According to HSE06+D3, C₄H₅N₃O₅ in #2 (remark: doubtful: two programs disagree under rVV10) has a c-axis lattice parameter of 8.281 Å. When it is measured, a = 6.302, b = 6.923, c = 8.233 Å (single crystal, 170 K, single-crystal X-ray diffraction, on the paper's own axes).
According to HSE, RbNiO₆I in #149 (under 6 GPa pressure) has a c-axis lattice parameter of 6.082 Å, a crystal density of 4.874 g/cm^3, an avg. NN distance r_NN of 1.942 Å, a minimum first-shell coordination distance d_min of Rb of 2.712 Å, a first-shell Rb bond distance (max.) of 2.712 Å and a volumetric change of -8.591 %.
At the r²SCAN level, BaNiTe2O8 in R-3 (remark: doubtful: two programs disagree under PBEsol) shows a c-axis lattice parameter of 22.66 Å and a mean Te-site bond distance (CN = 4) of 1.834 Å.
According to r²SCAN, Nb₃W₃Ga₂ in #155 (+0.5% (112̄0) biaxial strain) has a c-axis lattice parameter of 8.765 Å, a crystal density of 12.37 g/cm^3, an avg. NN distance r_NN of 2.604 Å, a minimum first-shell coordination distance d_min of W of 2.528 Å and a first-shell W bond distance (max.) of 3.152 Å.
At the r²SCAN level, B₇N₅P₂ in #160 (+1.5% (112̄0) biaxial strain) shows a c-axis lattice parameter of 48.60 Å, a crystal density of 3.233 g/cm^3, an avg. NN distance r_NN of 1.622 Å, a minimum first-shell coordination distance d_min of N of 1.571 Å, a first-shell N bond distance (max.) of 1.702 Å and an ε_zz (z normal to the (112̄0) plane) of -0.538 %.
According to HSE, SnGeSi6 in I-4 (+2.4% biaxial strain in the (100) plane) has a c-axis lattice parameter of 11.44 Å, a crystal density of 3.312 g/cm^3, an avg. NN distance r_NN of 2.412 Å, a minimum first-shell coordination distance d_min of Sn of 2.582 Å, a first-shell Sn bond distance (max.) of 2.583 Å and an ε_zz (z normal to the (100) plane) of -1.820 %.
According to r²SCAN, Zr₂Ni₁₂Si₇ in #147 (-2.4% (112̄0) biaxial strain) has a c-axis lattice parameter of 3.460 Å, a crystal density of 7.183 g/cm^3, an avg. NN distance r_NN of 2.296 Å, a minimum first-shell coordination distance d_min of Ni of 2.219 Å, a first-shell Ni bond distance (max.) of 2.760 Å and an ε_zz (z normal to the (112̄0) plane) of 2.449 %.
According to HSE, tetragonal BaWO₄ (+1% (100) biaxial strain) has a c-axis lattice parameter of 12.84 Å, a crystal density of 6.220 g/cm^3, an avg. NN distance r_NN of 1.947 Å, a minimum first-shell coordination distance d_min of O of 1.783 Å, a first-shell O bond distance (max.) of 1.785 Å and an ε_zz (z normal to the (100) plane) of -1.021 %. Measurements on unstrained BaWO4 (H0_4 type, tetragonal, I41/a) find a = 5.6, c = 12.639 Å (X-ray diffraction). Measurements on unstrained BaWO4 (tetragonal, I41/a) find a density of 6.4 g/cm³.
According to r²SCAN, Co₂Al₅ in #194 (+0.8% (112̄0) biaxial strain) has a c-axis lattice parameter of 7.571 Å, a crystal density of 4.414 g/cm^3, an avg. NN distance r_NN of 2.369 Å, a minimum first-shell coordination distance d_min of Al of 2.328 Å, a first-shell Al bond distance (max.) of 3.092 Å and an ε_zz (z normal to the (112̄0) plane) of -0.508 %. In experiments on unstrained Co2Al5 (D8_11, P63/mmc), a = 7.656, c = 7.593 Å. In experiments on unstrained Co2Al5 (P63/mmc), the density is 4.329 g/cm³ (X-ray).
At the GGA-PBEsol level, BaLaPt in #129 (remark: doubtful) shows a c-axis lattice parameter of 7.151 Å.
According to GGA-PBEsol, ε-Co₃N (+0.8% (101̄0) biaxial strain) has a c-axis lattice parameter of 4.308 Å, a crystal density of 8.515 g/cm^3, an avg. NN distance r_NN of 1.848 Å, a minimum first-shell coordination distance d_min of N of 1.848 Å, a first-shell N bond distance (max.) of 1.856 Å and an ε_zz (z normal to the (101̄0) plane) of -0.751 %. In experiments on unstrained Co3N (hexagonal close-packed), the density is 7.92 g/cm³.
At the HSE06+D3 level, CH₄N₂Se in #18 (under 1 GPa pressure) shows a c-axis lattice parameter of 5.638 Å, a crystal density of 2.331 g/cm^3, an avg. NN distance r_NN of 1.158 Å, a minimum first-shell coordination distance d_min of H of 1.014 Å and a first-shell H bond distance (max.) of 1.017 Å.
According to r²SCAN, LiTiPb₂O₆ in #146 (uniaxially strained by +3% along [11̄00]) has a c-axis lattice parameter of 14.59 Å, a crystal density of 7.376 g/cm^3, an avg. NN distance r_NN of 2.029 Å, a minimum first-shell coordination distance d_min of Pb of 2.134 Å, a first-shell Pb bond distance (max.) of 2.383 Å and an average strain perpendicular to the loading direction of -0.984 %.
According to r²SCAN, Rb₂AgF₅ in #123 (uniaxially strained by -1% along [100]) has a c-axis lattice parameter of 4.365 Å, a crystal density of 4.010 g/cm^3, an avg. NN distance r_NN of 2.269 Å, a minimum first-shell coordination distance d_min of Rb of 2.962 Å, a first-shell Rb bond distance (max.) of 3.039 Å and an average strain perpendicular to the loading direction of 0.154 %.
According to r²SCAN, MoRu₂Ni in #123 (uniaxially strained by +0.8% along [100]) has a c-axis lattice parameter of 3.639 Å, a crystal density of 11.13 g/cm^3, an avg. NN distance r_NN of 2.633 Å, a minimum first-shell coordination distance d_min of Mo of 2.633 Å, a first-shell Mo bond distance (max.) of 2.704 Å and an average strain perpendicular to the loading direction of -0.253 %.
At the r2SCAN+D3(BJ) level, Fe₈S₄TeSe₃ in #107 (uniaxially strained by +2.4% along [100]) shows a c-axis lattice parameter of 10.55 Å, a crystal density of 5.578 g/cm^3, an avg. NN distance r_NN of 2.179 Å, a minimum first-shell coordination distance d_min of Fe of 2.120 Å, a first-shell Fe bond distance (max.) of 2.609 Å and an average strain perpendicular to the loading direction of -0.934 %.
According to HSE, NaHCl₂ in #58 (uniaxially strained by +4.5% along [010]) (remark: doubtful: two programs disagree under PBEsol) has a c-axis lattice parameter of 4.163 Å.
At the HSE level, SrGaSiH in #156 (+2.4% (101̄0) biaxial strain) shows a c-axis lattice parameter of 5.104 Å, a crystal density of 3.969 g/cm^3 and an ε_zz (z normal to the (101̄0) plane) of -0.995 %. In experiments on unstrained SrGaSiH (P3m1), a = 4.188, c = 5.003 Å (diffraction).
According to r²SCAN, Sc₅RhPd₄ in #123 (-1% (100) biaxial strain) has a c-axis lattice parameter of 16.26 Å, a crystal density of 7.151 g/cm^3, an avg. NN distance r_NN of 2.827 Å, a minimum first-shell coordination distance d_min of Rh of 2.800 Å, a first-shell Rh bond distance (max.) of 2.800 Å and an ε_zz (z normal to the (100) plane) of 1.010 %.
At the r²SCAN level, Ca3Ag2Ga in P4/mmm (-1% biaxial strain in the (100) plane) shows a c-axis lattice parameter of 11.25 Å, a crystal density of 4.594 g/cm^3, an avg. NN distance r_NN of 3.164 Å, a minimum first-shell coordination distance d_min of Ag of 3.168 Å, a first-shell Ag bond distance (max.) of 3.178 Å and an ε_zz (z normal to the (100) plane) of 0.694 %.
According to r²SCAN, AgAl₄ in #166 (uniaxially strained by -2.4% along [11̄00]) has a c-axis lattice parameter of 34.35 Å, a crystal density of 4.469 g/cm^3, an avg. NN distance r_NN of 2.806 Å, a minimum first-shell coordination distance d_min of Ag of 2.807 Å, a first-shell Ag bond distance (max.) of 2.893 Å and an average strain perpendicular to the loading direction of 0.802 %.
According to r²SCAN, Ta₄Mo₃ in #139 (uniaxially strained by -2% along [100]) has a c-axis lattice parameter of 22.80 Å, a crystal density of 14.32 g/cm^3, an avg. NN distance r_NN of 2.769 Å, a minimum first-shell coordination distance d_min of Mo of 2.758 Å, a first-shell Mo bond distance (max.) of 2.794 Å and an average strain perpendicular to the loading direction of 0.669 %.